First-principles data

Formula & Symmetry & Case & expt. & Functional & Remark & Result \\
\hline
ordered W$_{1.5}$Mo$_{1.5}$Al & R32, rhombohedral & Ga atom occupying an Al lattice site, sublattice concentration 1/8 & - & r2SCAN & - & a 7.012 angstrom; c-axis length 8.590 angstrom; mean distance between the dopant and its 12 nearest neighbours 2.773 angstrom; per-atom volume change ΔV/V$_0$ -0.051 % \\
Hg8STe7 & Fmm2 & V substituting for Hg (site 2 of 4), 1 in 16 & - & r2SCAN & - & a 9.146 angstrom; cell parameter along the b axis 18.45 angstrom; c-axis length 12.85 angstrom; mean distance between the dopant and its 4 nearest neighbours 2.713 angstrom; per-atom volume change ΔV/V$_0$ -0.896 % \\
MnFePd$_2$Ni$_4$ & P4/mmm, tetragonal & Cu atom occupying a Pd lattice site (next to 4 Fe and 8 Ni), biaxial ε$_∥$ = +0.5% on (001), 12.5% Cu & - & PBEsol & - & a 3.660 angstrom; c-axis length 7.093 angstrom; mean distance between the dopant and its 12 nearest neighbours 2.514 angstrom; per-atom volume change ΔV/V$_0$ -0.915 % \\
Pt2In3 & P-3m1 & Ge substituting for Pt, 1 in 12 & - & r2SCAN & - & a 4.586 angstrom; c-axis length 5.611 angstrom; mean distance between the dopant and its 11 nearest neighbours 3.031 angstrom; per-atom volume change ΔV/V$_0$ 1.583 % \\
Ag$_3$SbSe$_3$ & R$\bar{3}$, rhombohedral & - & - & PBEsol & - & a 7.276 angstrom; c-axis length 20.82 angstrom \\
Fe$_{11}$Si$_5$ & Pm$\bar{3}$m, cubic & Ga atom occupying a Fe lattice site (next to 8 Fe), sublattice concentration 1/22 & - & r2SCAN & - & a 5.528 angstrom; mean distance between the dopant and its 8 nearest neighbours 2.406 angstrom; per-atom volume change ΔV/V$_0$ -0.412 % \\
hexagonal ZrO & P$\bar{6}$2m, hexagonal & Ga atom occupying a Zr lattice site (6-fold site), sublattice concentration 1/18 & - & r2SCAN & - & a 5.291 angstrom; c-axis length 3.210 angstrom; mean distance between the dopant and its 6 nearest neighbours 2.436 angstrom; per-atom volume change ΔV/V$_0$ 0.786 % \\
Ta2AlC MAX phase & P63/mmc & - & a = 3.07, c = 13.8 Å (MAX phase), density 11.82 g/cm³ & r2SCAN & - & a 3.076 angstrom; c-axis length 13.93 angstrom; calculated density 11.67 g/cm^3; mean nearest-neighbour (NN) spacing 2.344 angstrom; minimum interatomic distance 2.176 angstrom \\
V$_2$AlC MAX phase & P6$_3$/mmc, hexagonal & Cl atom occupying a C lattice site, sublattice concentration 1/8 & - & r2SCAN & - & a 2.924 angstrom; c-axis length 13.13 angstrom; mean distance between the dopant and its 6 nearest neighbours 2.162 angstrom; per-atom volume change ΔV/V$_0$ 2.915 % \\
Co7Pt & Fm-3m & Fe substituting for Co (next to 12 Co), 1 in 28 & - & r2SCAN & - & a 7.188 angstrom; mean distance between the dopant and its 12 nearest neighbours 2.558 angstrom; per-atom volume change ΔV/V$_0$ 0.299 % \\
InAl3N4 & P21 & - & - & HSE06 & - & a 5.556 angstrom; cell parameter along the b axis 5.133 angstrom; c-axis length 6.430 angstrom \\
TiTaPt$_2$Cu$_4$ & Pmm2, orthorhombic & - & - & r2SCAN & - & a 3.735 angstrom; cell parameter along the b axis 3.868 angstrom; c-axis length 7.637 angstrom; calculated density 13.14 g/cm^3; mean nearest-neighbour (NN) spacing 2.623 angstrom; Cu–neighbour distance averaged over the 12 closest atoms 2.682 angstrom \\
Ba$_2$FeNbO$_6$ & P4/mmm, tetragonal & - & - & PBEsol & not the ground state & a 3.984 angstrom; c-axis length 8.203 angstrom \\
Mn$_6$FePt & P4/mmm, tetragonal & Cr atom occupying a Mn lattice site (next to 2 Fe, 8 Mn and 2 Pt), sublattice concentration 1/24 & - & PBEsol & doubtful: the cells may be in different spin or electronic states, so their differences needn't come from the stated change & a 3.578 angstrom; c-axis length 7.100 angstrom; mean distance between the dopant and its 12 nearest neighbours 2.532 angstrom; per-atom volume change ΔV/V$_0$ 0.389 % \\
La$_2$Ir$_4$CuP$_3$ & P$\bar{4}$m2, tetragonal & Lu atom occupying a La lattice site, sublattice concentration 1/6 & - & r2SCAN & - & a 4.119 angstrom; c-axis length 9.878 angstrom; mean distance between the dopant and its 16 nearest neighbours 3.140 angstrom; per-atom volume change ΔV/V$_0$ -1.246 % \\
ZrPtS3Te & P3m1 & Sb substituting for Pt, 1 in 4 & - & r2SCAN+rVV10 & - & a 3.712 angstrom; c-axis length 11.82 angstrom; mean distance between the dopant and its 6 nearest neighbours 2.736 angstrom; per-atom volume change ΔV/V$_0$ 2.215 % \\
La$_2$Ni$_3$ & Cmce, orthorhombic & - & a = 5.114, b = 9.732, c = 7.907 Å (diffraction, on the paper's own axes) & PBEsol & - & a 4.936 angstrom; cell parameter along the b axis 9.514 angstrom; c-axis length 7.785 angstrom; calculated density 8.246 g/cm^3; mean nearest-neighbour (NN) spacing 2.641 angstrom; minimum interatomic distance 2.464 angstrom \\
β-WP$_2$ & - & Sn atom occupying a P lattice site (4-fold site), sublattice concentration 1/24 & - & r2SCAN & - & a 3.190 angstrom; cell parameter along the b axis 11.26 angstrom; c-axis length 5.028 angstrom; average distance from the dopant site to its nearest neighbor 2.407 angstrom; per-atom volume change ΔV/V$_0$ 1.788 % \\
Hf$_4$RhPd$_3$ & Pm, monoclinic & Au atom occupying a Pd lattice site (site 2 of 3), sublattice concentration 1/12 & - & r2SCAN & - & a 5.410 angstrom; cell parameter along the b axis 4.403 angstrom; c-axis length 6.171 angstrom; mean distance between the dopant and its 11 nearest neighbours 2.926 angstrom; per-atom volume change ΔV/V$_0$ 0.501 % \\
NiAs-type AlP & P63/mmc & Cu substituting for Al, 1 in 18 & - & r2SCAN & - & a 3.589 angstrom; c-axis length 5.687 angstrom; mean distance between the dopant and its 6 nearest neighbours 2.516 angstrom; per-atom volume change ΔV/V$_0$ -0.417 % \\
MgMnAu$_2$ & P4/mmm, tetragonal & - & - & PBEsol & - & a 3.174 angstrom; c-axis length 6.549 angstrom; calculated density 11.91 g/cm^3; mean nearest-neighbour (NN) spacing 2.754 angstrom; minimum interatomic distance 2.729 angstrom \\
In$_2$AlBSb$_4$ & Pmm2, orthorhombic & Ga atom occupying a B lattice site, sublattice concentration 1/4 & - & r2SCAN & - & a 4.345 angstrom; cell parameter along the b axis 8.720 angstrom; c-axis length 6.263 angstrom; mean distance between the dopant and its 4 nearest neighbours 2.713 angstrom; per-atom volume change ΔV/V$_0$ 2.374 % \\
ordered In$_{0.25}$Ga$_{0.75}$Se$_{0.875}$S$_{0.125}$ & - & Br atom occupying a Se lattice site (site 1 of 7) in a sheet, sublattice concentration 1/14 & - & r2SCAN & - & a 3.851 angstrom; cell parameter along the b axis 13.29 angstrom; thickness t measured between outermost atomic centres 5.307 angstrom; mean distance between the dopant and its 3 nearest neighbours 2.685 angstrom; per-atom area change ΔA/A$_0$ 1.394 % \\
ScRhGaAl$_4$ & P4/mmm, tetragonal & Cd atom occupying an Al lattice site, sublattice concentration 1/16 & - & r2SCAN & - & a 4.202 angstrom; c-axis length 6.728 angstrom; mean distance between the dopant and its 11 nearest neighbours 2.871 angstrom; per-atom volume change ΔV/V$_0$ 1.319 % \\
Cs$_{12}$Na$_4$Pb$_{15}$Sb & Cm, monoclinic & - & - & r2SCAN & - & a 14.82 angstrom; cell parameter along the b axis 22.07 angstrom; c-axis length 9.570 angstrom \\
W$_2$B & I4/mcm, tetragonal & Fe atom occupying a W lattice site, 6.25% Fe doping & - & r2SCAN & - & a 5.546 angstrom; c-axis length 4.725 angstrom; mean distance between the dopant and its 15 nearest neighbours 2.730 angstrom; per-atom volume change ΔV/V$_0$ -1.246 % \\
Cd$_2$Ge & Fm$\bar{3}$m, cubic & - & - & r2SCAN & - & a 6.527 angstrom; calculated density 7.105 g/cm^3; mean nearest-neighbour (NN) spacing 2.826 angstrom; Cd–neighbour distance averaged over the 4 closest atoms 2.826 angstrom \\
Ta$_3$InB$_2$ & P6$_3$/mmc, hexagonal & - & - & r2SCAN & - & a 3.268 angstrom; c-axis length 19.44 angstrom \\
RbBrCl2 & P63/mmc & - & - & r2SCAN & - & a 5.343 angstrom; c-axis length 14.56 angstrom \\
ScFeSi & I4/mmm, tetragonal & - & - & PBEsol & - & a 3.837 angstrom; c-axis length 12.32 angstrom; calculated density 4.718 g/cm^3; mean nearest-neighbour (NN) spacing 2.446 angstrom; minimum interatomic distance 2.336 angstrom \\
Au$_2$Ag & Fddd, orthorhombic & Cd atom occupying an Ag lattice site, sublattice concentration 1/8 & - & r2SCAN & - & a 5.872 angstrom; cell parameter along the b axis 5.873 angstrom; c-axis length 24.41 angstrom; mean distance between the dopant and its 12 nearest neighbours 2.923 angstrom; per-atom volume change ΔV/V$_0$ 0.513 % \\
SbVS$_4$ & P2/m, monoclinic & - & - & r2SCAN+D3(BJ) & - & a 6.152 angstrom; cell parameter along the b axis 3.471 angstrom; c-axis length 6.275 angstrom; calculated density 3.961 g/cm^3; mean nearest-neighbour (NN) spacing 2.399 angstrom; ∠(a, c) of the conventional cell 109.7 deg \\